r2SCAN meta-GGA gives tetragonal InAl2P2As (I-4m2) (under uniaxial strain of -3.6% in the [110] direction) a mean atomic volume of 22.6 Å³/atom.

r2SCAN+rVV10 gives VSnS3Te (P3m1) a mean atomic volume of 22.1 Å³/atom.

DFT (PBEsol) predicts that tetragonal Ti3Au2Pb (P4/mmm) has a mean atomic volume of 17.7 Å³/atom.

PET-OMAD-S (machine-learned potential) predicts that Y2InAl (Amm2) has a mean atomic volume of 25.8 Å³/atom.

r2SCAN meta-GGA predicts that tetragonal Ag2HgSnTe4 (I-42m) has a mean atomic volume of 34.0 Å³/atom.

DFT-LDA gives trigonal TiNb2Ir9 (P-3m1) a mean atomic volume of 14.2 Å³/atom.

r2SCANh predicts that monoclinic ordered Sn0.5Ge0.5Se2 (C2) has a mean atomic volume of 30.2 Å³/atom.

PBEsol+D3 predicts that zinc blende aluminum phosphide (under uniaxial strain of +2% in the [110] direction) has a mean atomic volume of 20.4 Å³/atom.

DFT-LDA predicts that tetragonal CaSiAs2 (I-42d) has a mean atomic volume of 22.8 Å³/atom.

HSE06 hybrid DFT predicts that orthorhombic ordered Mo0.5W0.5Ge2 (Cmmm) (under an applied pressure of 3 GPa) has a mean atomic volume of 14.7 Å³/atom.

r2SCAN meta-GGA gives cubic Ag3AsSe4 (P-43m) ((111) biaxial strain, ε = -0.8%) a mean atomic volume of 26.0 Å³/atom.

mBEEF predicts that rhombohedral BaLa2ZrO6 (R3) has a mean atomic volume of 17.0 Å³/atom.

r2SCAN+SOC predicts that orthorhombic ScCoIr2B2 (Cccm) has a mean atomic volume of 12.0 Å³/atom.

r2SCAN+D3(BJ)-ATM gives trigonal RbPtO6I (P312) a mean atomic volume of 16.4 Å³/atom.

r2SCAN meta-GGA predicts that Sc4HfTiIn6 (I4/mmm) (+1.5% biaxial strain in the (001) plane) has a mean atomic volume of 21.9 Å³/atom.

PET-OMAD-S (machine-learned potential) gives HgIn2Te4 (P-42m) a mean atomic volume of 34.6 Å³/atom. Experiment gives HgIn2Te4 (I-4) a volume of 33.81 Å³/atom (diffraction).

DFT (PBEsol) predicts that cubic ErPdCu4 (F-43m) has a mean atomic volume of 14.0 Å³/atom.

rVV10 gives monoclinic Ge2Se (P2_1/m) a mean atomic volume of 25.9 Å³/atom.

optB88-vdW gives rhombohedral Bi2Se3 (R-3m) a mean atomic volume of 29.5 Å³/atom. When it is measured, the volume is 28.38 Å³/atom (diffraction).

DFT (PBEsol) gives rhombohedral ordered Sn0.4Si0.6 (R3m) a mean atomic volume of 25.5 Å³/atom.

HISS gives rhombohedral MgHg3SeTe3 (R3m) ((0001) biaxial strain, ε = -0.8%) a mean atomic volume of 32.5 Å³/atom.

r2SCAN+SOC gives trigonal Lu3C2 (P-3m1) a mean atomic volume of 18.9 Å³/atom.

DFT (PBEsol) gives tetragonal SnGeTe (P4/nmm) a mean atomic volume of 25.5 Å³/atom.

DFT (PBEsol) gives monoclinic IrRhPt10 (C2/m) ((001) biaxial strain, ε = +1.5%) a mean atomic volume of 15.0 Å³/atom.

DFT (PBEsol) gives monoclinic HfO2 (P21/c) (+2% biaxial strain in the (010) plane) a mean atomic volume of 11.5 Å³/atom. Measurements on unstrained HfO2 (P21/c) find a volume of 11.53 Å³/atom (diffraction).

TM predicts that trigonal ordered AlP0.5Sb0.5 (P3m1) has a mean atomic volume of 24.3 Å³/atom.

r2SCAN meta-GGA predicts that rhombohedral KAlC2O6 (R-3) has a mean atomic volume of 11.4 Å³/atom.

OFR2 gives orthorhombic VAl (Cmmm) a mean atomic volume of 13.9 Å³/atom.

GFN1-xTB (tight binding) predicts that InGa3P3Sb (R3m) has a mean atomic volume of 24.4 Å³/atom.

r2SCAN meta-GGA gives CuPt-ordered In0.5Al0.5P (R3m) ((0001) biaxial strain, ε = -2%) a mean atomic volume of 22.3 Å³/atom.

rVV10 predicts that trigonal AcHgO6I (P312) has a mean atomic volume of 16.2 Å³/atom.

r2SCAN+SOC gives tetragonal CaCu2Zn2 (I4/mmm) a mean atomic volume of 17.3 Å³/atom.